Calculated properties

| compound | symmetry | theory | result | lab value |
|---|---|---|---|---|
| zinc blende MgTe | - | HSE | calculated least direct gap 3.27 eV | band gap 3.4 eV (zincblende, direct, low temperature) |
| La3Ag3As4 | #220 | HSE | calculated least direct gap 1.26 eV | - |
| Bi2O2(TeO3) | Aem2 | HSE | calculated least direct gap 3.22 eV | band gap 3.21 eV |
| AgCdGaTe3 | #122 | HSE | calculated least direct gap 1.20 eV | - |
| Ga3O3N | #44 | HSE | calculated least direct gap 2.42 eV; calculated band gap with spin-orbit coupling 2.42 eV | - |
| Ti3SnO7 | P21 | HSE | calculated least direct gap 2.61 eV; calculated band gap with spin-orbit coupling 2.44 eV | - |
| Ga2GeTe | #122 | HSE | calculated least direct gap 1.12 eV; calculated band gap with spin-orbit coupling 0.93 eV | - |
| Zn2V3O8 | #186 | r2SCAN+U | calculated least direct gap 0.87 eV | - |
| Sn2MoO6 | P42/mnm | HSE | calculated least direct gap 1.91 eV; density 6.71 g/cm³ | - |
| As2Te2Se | #166 | HSE | calculated least direct gap 0.94 eV | - |
| MnSc2O4 | Imma | HSE | calculated least direct gap 3.72 eV | - |
| NaBiO2 | C2/c | HSE | calculated least direct gap 1.88 eV; calculated band gap with spin-orbit coupling 1.94 eV | - |
| NaAg3TiSe4 | #215 | HSE | calculated least direct gap 2.59 eV; calculated band gap with spin-orbit coupling 2.19 eV | - |
| Tl2Cu2SnS4 | #72 | HSE | calculated least direct gap 1.55 eV; calculated band gap with spin-orbit coupling 0.91 eV | band gap 1.4 eV (powder) |
| BaThO3 | Pnma | HSE | calculated least direct gap 5.53 eV | - |
| α'-Sr2SiO4 | - | HSE | calculated least direct gap 6.21 eV; density 4.54 g/cm³; energy above competing phases 9 meV/atom | density 4.5 g/cm³ (orthorhombic, 298 K) |
| Ca2ScTaO6 | #14 | HSE | calculated least direct gap 5.46 eV; calculated band gap with spin-orbit coupling 5.40 eV | - |
| Cs2TiS3 | #63 | HSE | calculated least direct gap 2.29 eV; calculated band gap with spin-orbit coupling 2.29 eV | - |
| orthorhombic perovskite LaCrO3 | - | HSE | calculated least direct gap 4.44 eV; density 6.79 g/cm³; energy above competing phases -108 meV/atom | optical gap 3.4 eV (orthorhombic, optical measurement), density 6.7 g/cm³ |
| LaTaON2 | #1 | HSE | calculated least direct gap 2.27 eV | LaTaON2 (alloy, Imma): band gap 2.0 eV (optical measurement) |
| BaW2O6 | #12 | HSE | calculated least direct gap 2.60 eV; calculated band gap with spin-orbit coupling 2.48 eV; density 7.35 g/cm³; energy above competing phases 56 meV/atom | - |
| BiInTe | #62 | HSE | calculated least direct gap 1.07 eV; calculated band gap with spin-orbit coupling 0.52 eV; density 6.94 g/cm³; energy above competing phases -3 meV/atom | - |
| Gd2TeO6 | P212121 | HSE | calculated least direct gap 5.15 eV | - |
| HgGeN2 | Pna21 | HSE | calculated least direct gap 1.22 eV; density 9.33 g/cm³; energy above competing phases 419 meV/atom | - |